Simulation summary

Formula & Space group & System & Theory & Remark & Result & experiment \\
\hline
PdHgPb4 & I422 & -1% uniaxial strain along [001] & DFT-r2SCAN & - & average volume per atom 26.4 Å³/atom & - \\
Hf$_{2}$ZrNbSi$_{4}$ & Pmmm & P = 12 GPa & DFT-r2SCAN & - & density of states N(E) averaged over approximately E$_{F}$ ± 0.2 eV 0.437 states/eV per atom & - \\
FePd & R$\bar{3}$m & ferromagnetic (0001) planes stacked antiferromagnetically & DFT-PBE & - & density of states N(E) averaged over approximately E$_{F}$ ± 0.4 eV 1.027 states/eV per atom; maximum spin magnetic moment on a single atom 2.876 Bohr magnetons & FePd (P4/mmm): ordered moment = 2.9 μB (for Fe, neutron diffraction) \\
RhCo & P-6m2 & -1% biaxial strain in the (0001) plane & DFT-PBE & - & unit cell dimension a 2.633 Å; lattice parameter c 4.225 Å; volumetric mass density 10.59 g/cm3; avg. NN distance r$_{NN}$ 2.603 Å; shortest Rh–neighbor distance in the first coordination shell 2.603 Å; longest Rh bond length in the first coordination shell 2.633 Å & - \\
FeCoPdNi & Pmmm & - & EAM (force field) & - & average volume per atom 12.3 Å³/atom & - \\
GeS & - & nanosheet, strained +1% along both in-plane axes & PBEsol+D3(BJ) & doubtful: it relaxed to a cell whose proportions differ from the given one's by over 8% & EA 3.38 eV & - \\
Mn$_{2}$IrPd & C2/m & +2% (001) biaxial strain & DFT-PBEsol & - & density of states N(E) averaged over approximately E$_{F}$ ± 0.4 eV 0.953 states/eV per atom; maximum spin magnetic moment on a single atom 3.157 Bohr magnetons; E(ε) − E(0) 9.172 meV per atom; mean in-plane stress (negative in compression) 5.401 GPa & - \\
ZnSiN2 & R3m & - & PBE0 & - & calculated band gap E$_{g}$ 2.57 eV & - \\
Sn3Zn2S5 & I4/mmm & - & DFT (LDA) & - & ΔE$_{f}$ -0.55 eV atom⁻¹ & - \\
CoNiGeSi & P2$_{1}$ & -0.8% (001) biaxial strain & DFT-PBE & - & unit cell dimension a 4.540 Å; lattice constant b 4.518 Å; lattice parameter c 4.627 Å; volumetric mass density 7.641 g/cm3; avg. NN distance r$_{NN}$ 2.362 Å; shortest Ni–neighbor distance in the first coordination shell 2.352 Å & - \\
ScZrMo$_{4}$ & F$\bar{4}$3m & P = 10 GPa & DFT-PBEsol & - & average volume per atom 16.9 Å³/atom & - \\
B2 NiAl & Pm$\bar{3}$m & +3.6% uniaxial strain parallel to [001] & DFT-r2SCAN & - & lowest zone-center optical phonon frequency (negative if imaginary) 300.3 1/cm & - \\
LiSi2N3 & Cmc21 & +3.38% shear strain between [100] and [001] & PBE+D3(BJ) & - & calculated band gap E$_{g}$ 5.13 eV & unstrained LiSi2N3 (Cmc21): optical gap = 6.4 eV (the energy of exciton creation, at an unstated temperature, by diffuse reflectance) \\
Co$_{2}$Te$_{3}$ & R$\bar{3}$ & - & MACE-MPA-0 (machine-learned potential) & - & ΔE$_{f}$ -0.20 eV atom⁻¹ & - \\
SnGeSi2O8 & Pm & +2% biaxial strain in the (010) plane & HSE06@PBE & - & calculated lowest direct band-gap energy E$_{dir}$ 3.597 eV & - \\
ordered Sn$_{0.125}$Si$_{0.375}$Ge$_{0.5}$ & Amm2 & - & DFT-PBEsol & - & average volume per atom 22.9 Å³/atom & - \\